First-principles data

With SCC-DFTB (tight binding), we obtain for Si (C2/m) (+1% uniaxial strain along [100]) a volume of 21.3 Å³ per atom. In experiments on unstrained Si (Fd-3m), the volume is 20.02 Å³/atom (300 K, diffraction). With HSEsol, we obtain for TaNb2Si2C5 (P3m1) a volume of 12.4 Å³ per atom. Calculations on Ti3C2 (titanium carbide) (R-3c) with MACE-MPA-0 (machine-learned potential) yield a volume of 11.9 Å³ per atom. Calculations on Zr2PdGa intermetallic (P4/mmm) with r2SCAN yield a volume of 18.4 Å³ per atom. Calculations on fluorite-type PtSn2 (Fm-3m) (-1% biaxial strain in the (111) plane) with HSE06 yield a volume of 22.3 Å³ per atom. In experiments on unstrained PtSn2 (Fm-3m), the volume is 22.19 Å³/atom (diffraction). With PBEsol, we obtain for Ra3Sr3Se2O4 (P-1) a volume of 26.5 Å³ per atom. With r²SCAN+D4, we obtain for K2NiF4-type Ca2SiO4 (I4/mmm) a volume of 10.5 Å³ per atom. As measured, Ca2SiO4 (P21/c) has a volume of 12.24 Å³/atom (diffraction). Calculations on A15 V3Sn (-1.5% uniaxial strain along [110]) with r²SCAN+rVV10 yield a volume of 14.9 Å³ per atom. When unstrained V3Sn (Pm-3n) is measured, the volume is 14.99 Å³/atom (diffraction). With r2SCAN, we obtain for Co2NiAl (P4/mmm) (-1% uniaxial strain along [110]) a volume of 11.2 Å³ per atom. Calculations on ordered Si0.5Ge0.5O2 (I41/a) with LDA (remark: doubtful: it relaxed to a cell whose proportions differ from the given one's by over 8%) yield a volume of 10.3 Å³ per atom. Calculations on LaAuAlSi2 (lanthanum gold aluminum silicide) (I4mm) with PET-OMat-S (machine-learned potential) yield a volume of 20.1 Å³ per atom. Calculations on Nb6RhAu intermetallic (Pm-3) with mBEEF yield a volume of 17.0 Å³ per atom. With r2SCAN, we obtain for D019 WCo3 (+3% biaxial strain in the (10-10) plane) a volume of 11.8 Å³ per atom. Experimentally, unstrained WCo3 (P63/mmc) has a volume of 11.69 Å³/atom (diffraction). Calculations on Mg2Hg2Se3Te (P3m1) (+2% biaxial strain in the (0001) plane) with r²SCAN+D4 yield a volume of 30.0 Å³ per atom. With r2SCAN, we obtain for Rb2Ag2ThS4 (rubidium silver thorium sulfide) (C2/m) a volume of 26.6 Å³ per atom. Calculations on La2CaAl intermetallic (P4mm) with MACE-MPA-0 (machine-learned potential) yield a volume of 32.2 Å³ per atom. With HSE06, we obtain for CsKH2I4 (I422) a volume of 40.6 Å³ per atom. Calculations on AlGa2PAs2 (I-4m2) with GFN1-xTB (tight binding) yield a volume of 22.7 Å³ per atom. With HSE06, we obtain for Mg3HfPd4 intermetallic (P4/mmm) a volume of 16.7 Å³ per atom. Calculations on La2GdAl3Te6 (P1) with r2SCAN yield a volume of 28.9 Å³ per atom. Calculations on Sc2TiPd3 intermetallic (P2/m) with PET-OMat-S (machine-learned potential) yield a volume of 17.6 Å³ per atom. Calculations on CsRbLi3Br5 (cesium rubidium lithium bromide) (Cm) with LDA yield a volume of 27.3 Å³ per atom. With PET-MAD-S 1.6 (machine-learned potential), we obtain for ScInAl2N4 (scandium indium aluminum nitride) (P-4m2) a volume of 12.6 Å³ per atom. With PBEsol, we obtain for tricopper germanide (P63/mmc) a volume of 12.2 Å³ per atom.